crystal  symmetry  system  functional  remark  result  expt.
TiAuGa2  P4/mmm, #123  -  r2SCAN+rVV10  doubtful: it includes the strain energy of another functional's geometry  heat of formation -0.45 eV atom⁻¹  -
CaZn5O6  P31m  -  rigid-ion Morse (force field)  -  modulus of rigidity (Hill average) 31.07 GPa; Young's modulus E in the Hill approximation 86.45 GPa; elastic modulus C11 183.1 GPa; elastic modulus C12 125.2 GPa; elastic modulus C13 111.6 GPa; elastic modulus C33 146.8 GPa  -
KHfF5  Immm, #71  -  r2SCAN+D3(BJ)-ATM  without LO-TO splitting  ω_max(Γ) 614 cm⁻¹  -
Li2MgTiSe4  I-4, #82  -  SevenNet-l3i5 (machine-learned potential)  without LO-TO splitting  ω_max(Γ) 330 cm⁻¹  -
B2 PdIn  -  uniaxial [110] strain of -0.8%  LDA  -  volume 16.8 Å3/atom  -
Na3HgF6  R3, #146  at 12 GPa  HSE06  doubtful: the average over energy may be far from the value at the Fermi level itself, and can even change the other way  D(E) averaged from about 0.2 eV below to about 0.2 eV above E_F 0.814 states/eV per atom  -
SrThBr6  R-3, #148  +2% equibiaxial strain in (0001)  r2SCAN  -  strain energy 1.425 meV/atom; mean biaxial stress (tension positive) 0.278 GPa  -
TiIrCoGe  I-4m2, #119  uniaxial [001] strain of -1%  SG4  -  lowest Γ-point phonon frequency excluding acoustic modes (imaginary reported as negative) 120.4 cm⁻¹  -
GaAl2N3  Imm2, #44  -  PBEsol  -  static dielectric constant ε_0 9.0  -
In4Al3N7  R3m, #160  -  HSE06  -  theoretical density 5.721 g cm⁻³; nearest-neighbor distance averaged over all atoms 1.986 Å; unit-cell parameter a 3.332 Å; lattice parameter c 57.82 Å; ⟨d⟩ from the N site to its 4 NNs 2.052 Å  -
Cd4Hg4S7Se  P3m1, #156  -  Stillinger-Weber (force field)  -  modulus of rigidity (Hill average) 31.06 GPa; Young's modulus E in the Hill approximation 80.14 GPa; elastic modulus C11 107.3 GPa; elastic modulus C12 43.59 GPa; elastic modulus C13 39.63 GPa; elastic modulus C33 112.2 GPa  -
MgO (magnesium oxide)  P3m1, #156  -  r2SCAN  without LO-TO splitting  ω_max(Γ) 685 cm⁻¹  MgO (rocksalt, Fm-3m): highest zone-centre phonon = 396 cm⁻¹ (single crystal, 300 K, infrared spectroscopic ellipsometry)
CuAu-I ordered InGaAs2  P-4m2, #115  -  SCAN+rVV10  -  volume 25.2 Å3/atom  -
Ag2ZnSiS4  I-4  -  PET-OMat-S (machine-learned potential)  -  heat of formation -0.51 eV atom⁻¹  -
SrMg5P4  P-3m1  -  PET-OMAD-S (machine-learned potential)  -  volume 20.9 Å3/atom  -
MgZnTh2N4  Pmm2, #25  -  rVV10+SOC  -  CBM effective mass 0.26 mₑ  -
LiBaP  P-6m2, #187  -  PBEsol  -  lowest Γ-point phonon frequency excluding acoustic modes (imaginary reported as negative) 107.4 cm⁻¹; direction-averaged lattice contribution to the thermal conductivity at room temperature 4.432 W/mK; κ_L (⊥ c, 300 K) 4.511 W/mK; lattice thermal conductivity κ_L along c at room temperature 4.272 W/mK; average κ_L at room temperature (isotopically pure) 4.456 W/mK  -
Zn4SeS2Te  I-4, #82  -  PBEsol  -  bulk elastic modulus 67 GPa  -
ScAu2Sb  I4/mmm, #139  -  r2SCAN  -  volume 19.9 Å3/atom  -
Ca2AuSn  P4/mmm  -  PBEsol  -  D(E) averaged from about 0.2 eV below to about 0.2 eV above E_F 0.433 states/eV per atom; modulus of rigidity (Hill average) 26.71 GPa; Young's modulus E in the Hill approximation 67.92 GPa; elastic modulus C11 77.13 GPa; elastic modulus C12 28.62 GPa; elastic modulus C13 39.10 GPa  -
rock-salt indium phosphide  Fm-3m, #225  -2.25% [111] uniaxial strain, lateral dimensions fixed  PBEsol  -  lowest Γ-point phonon frequency excluding acoustic modes (imaginary reported as negative) 183.3 cm⁻¹  -
BaLaO2Cl  P4mm, #99  -  r2SCAN  -  lowest Γ-point phonon frequency excluding acoustic modes (imaginary reported as negative) 91.92 cm⁻¹; direction-averaged lattice contribution to the thermal conductivity at room temperature 5.618 W/mK; κ_L (⊥ c, 300 K) 7.489 W/mK; lattice thermal conductivity κ_L along c at room temperature 1.875 W/mK; average κ_L at room temperature (isotopically pure) 5.636 W/mK  -
Pb4F4I3Br  I4mm, #107  -  vdW-DF3-opt1  -  hole effective mass (harmonic mean over directions) 0.752 mₑ  -
NbV3O10  Pm, #6  -  rVV10  doubtful  CBM effective mass 1.73 mₑ  -